Simulation summary

At the HSE06+D3 level, thiourea (CH4N2S) (Pnma) shows a lattice constant a of 7.443 Å, a lattice constant b of 8.487 Å, a lattice constant c of 5.475 Å, a density of 1.462 g/cm³ and a mean distance to the nearest neighbour of 1.139 Å. In the lab, it shows a = 7.657, b = 8.588, c = 5.485 Å (diffraction, on the paper's own axes).
At the HSE06+D3 level, Sb4SSe3Te2 (R3m) (biaxial ε_∥ = -2%, (0001) plane) shows a lattice constant a of 3.985 Å, a lattice constant c of 60.31 Å, a density of 6.072 g/cm³, a mean distance to the nearest neighbour of 2.828 Å, a shortest distance from Se to its first shell of neighbours of 2.766 Å and a longest distance from Se to its first shell of neighbours of 2.974 Å.